Computed values

With PBEsol, we obtain for IrSnS [P21/c] (remark: doubtful) a direction-averaged optical dielectric constant of 19.13 and a long-wavelength index of refraction (isotropic average) of 4.373.
With PBEsol, we obtain for MoIr5 [Cmmm] (at 4 GPa) (remark: without LO-TO splitting) a top zone-centre optical mode of 236 cm⁻¹.
Calculations on TaAu [P4/nmm] (4 + 4 superlattice) with SCAN yield an E_form of -0.15 eV/atom.
Experiment gives unstrained MnRh (Pm-3m) a volume of 14.20 Å³/atom (diffraction). With HSE06, we obtain for MnRh [Pm-3m] (+0.8% biaxial strain in the (110) plane) a volume of 14.8 Å³ per atom.
With MS-PBEl, we obtain for LuRu2P2 [I4/mmm] an E_form of -0.97 eV/atom.
Calculations on Ta2NbPd [P4/mmm] with vdW-DF-cx yield a volume of 16.8 Å³ per atom.
With r2SCAN+D3(BJ), we obtain for Ba4BiTaO8 [Cmmm] an average electron effective mass of 0.56 m0.
Calculations on Sc4GaN5 [I4/m] with PET-OMat-S (machine-learned potential) yield a volume of 11.3 Å³ per atom.
With Stillinger-Weber (force field), we obtain for Zn3Hg3Se5Te [P3m1] a Voigt–Reuss–Hill shear modulus of 21.73 GPa, an isotropic Young's modulus in the Voigt–Reuss–Hill (VRH) scheme of 58.12 GPa, an elastic stiffness c11 of 95.86 GPa, an elastic stiffness c12 of 46.94 GPa, an elastic stiffness c13 of 40.85 GPa and an elastic stiffness c33 of 87.52 GPa.
With vdW-DF2, we obtain for Rb2YScS4 [P2/m] a volume of 27.3 Å³ per atom.
Calculations on MnFeAuAl3 [I4/mmm] with PBEsol yield a bulk modulus of 139 GPa.
With r2SCAN, we obtain for SrAuCuGe2 [I-4m2] (+1.5% biaxial strain in the (001) plane) a softest optical mode frequency at q = 0 (negative if unstable) of 13.61 cm⁻¹.
With PBEsol, we obtain for AgGa3As2Se2 [P-4m2] an E_form of -0.35 eV/atom.
Calculations on Hf2ZrS4Se2 [P3m1] with HSE06+D3(BJ) yield a theoretical direct band gap of 2.006 eV and a directional harmonic mean hole mass ⟨1/m_h*⟩⁻¹ of 0.310 m0.
In experiments on unstrained Cu2Se (fluorite, Fm-3m), the band gap is 1.2 eV (300 K, direct, uncertain). Calculations on dicopper selenide [P43212] (on the lattice of Cu2S) with PBEsol yield a theoretical direct band gap of 0.762 eV.
Calculations on LaPdNi4 [Cmmm] with optB88-vdW (remark: doubtful: it includes the strain energy of another functional's geometry) yield an E_form of -0.34 eV/atom.
Calculations on HfTa2WO10 [P4] (on the lattice of HfV2WO10) with mBEEF yield a theoretical direct band gap of 2.174 eV.
With HSE12+SOC, we obtain for Ta3Zr3CN2 [P3m1] a theoretical band gap of 0.00 eV.
Calculations on CaC4O4 [I41/amd] with r2SCAN yield a volume of 13.5 Å³ per atom.
With r2SCAN, we obtain for FePbF6 [Fm-3m] an E_form of -2.38 eV/atom.
With PBEsol, we obtain for Ga4AlPAs4 [R3m] a volume of 22.2 Å³ per atom.
Calculations on FeCo3Cu2 [P2/m] with PET-OMat-S (machine-learned potential) yield a softest optical mode frequency at q = 0 (negative if unstable) of 84.30 cm⁻¹.
With PET-MAD-S 1.6 (machine-learned potential), we obtain for SnGe3Si8 [P3m1] (remark: without LO-TO splitting) a top zone-centre optical mode of 483 cm⁻¹.
Calculations on lithium tetrathiophosphate [P-43m] with r2SCAN-L yield a volume of 19.2 Å³ per atom.